Q: What does GGA-PBEsol give for RhNbTaTi in P4mm?
A: The formation energy is -0.4 eV per atom.

Task: estimate the r2SCAN+SOC result for Sn₂SrTe₃ in Immm (remark: doubtful: it includes the strain energy of another functional's geometry).
Answer: formation energy -0.8 eV per atom

Q: What does r2SCAN+SOC give for La₂Sb in P4/nmm (remark: doubtful: it includes the strain energy of another functional's geometry)?
A: The formation energy is -1.0 eV per atom.
Experiment gives La2Sb (I4/mmm) a formation enthalpy of -293.8 kJ/mol (300 K, direct-reaction isoperibol calorimetry).

Q: What does r2SCAN+D3(BJ) give for HfZr4Se7Te3 in P3m1?
A: The formation energy is -1.4 eV per atom.

Task: estimate the r2SCAN-L result for Rh₈W in I4/mmm (remark: doubtful: it includes the strain energy of another functional's geometry).
Answer: formation energy -0.1 eV per atom

Task: estimate the GGA-PBEsol result for AuBe5-type Ni₅U.
Answer: formation energy -0.3 eV per atom
In experiments on it, the formation enthalpy is -237.2 kJ/mol (295 K, solution calorimetry in liquid aluminium).

Q: What does r2SCAN+rVV10 give for RhCr₂N in R3m?
A: The formation energy is -0.2 eV per atom.

Task: estimate the GGA-PBEsol result for In₃PdSc₄ in P4/mmm.
Answer: formation energy -0.6 eV per atom

Task: estimate the GGA-PBEsol result for IrSr in Pnma.
Answer: formation energy -0.2 eV per atom

Task: estimate the MACE-MPA-0 (machine-learned potential) result for Fe₄TaHf₅ in P4/mmm.
Answer: formation energy -0.2 eV per atom

Task: estimate the MACE-MPA-0 (machine-learned potential) result for Ag3PO3 in R3c.
Answer: formation energy -0.9 eV per atom

Task: estimate the GGA-PBEsol result for Nb₂V₂C₃Si in P3m1.
Answer: formation energy -0.6 eV per atom

Q: What does GGA-PBEsol give for CdAg₂SiS₂Se₂ in Fmm2?
A: The formation energy is -0.4 eV per atom.

Q: What does r2SCAN+rVV10 give for Ga₃CoTi₂ in P6₃/mmc?
A: The formation energy is -0.5 eV per atom.

Q: What does HSE give for PtLaAs in P6̄m2 (remark: doubtful: it includes the strain energy of another functional's geometry)?
A: The formation energy is -1.6 eV per atom.

Q: What does SG4 give for Zn₂Hg₂CdSe₅ in Imm2 (remark: doubtful: it includes the strain energy of another functional's geometry)?
A: The formation energy is -0.4 eV per atom.

Task: estimate the SCAN+rVV10 result for GaGeSe in R3̄m (remark: doubtful: it includes the strain energy of another functional's geometry).
Answer: formation energy -0.4 eV per atom

Q: What does mBEEF give for Zr₆SiGe₅ in C2 (remark: doubtful: it includes the strain energy of another functional's geometry)?
A: The formation energy is -0.9 eV per atom.

Q: What does rev-vdW-DF2 give for Nb₂Ti₃ in I4/mmm (remark: doubtful: it includes the strain energy of another functional's geometry)?
A: The formation energy is 0.1 eV per atom.

Q: What does r²SCAN give for Zn₄HgS₄Se in Imm2?
A: The formation energy is -0.8 eV per atom.

Task: estimate the r2SCAN+D3(BJ) result for Pt₄HfS₂Se₈ in Cm.
Answer: formation energy -0.6 eV per atom

Q: What does GGA-PBEsol give for In₂Ag₄SbAsSe₈ in Cm?
A: The formation energy is -0.2 eV per atom.

Task: estimate the rVV10 result for Bi2SbGaTe6 in Pm.
Answer: formation energy -0.2 eV per atom

Q: What does GGA-PBEsol give for Pb₂FeLiO₆ in R3?
A: The formation energy is -1.3 eV per atom.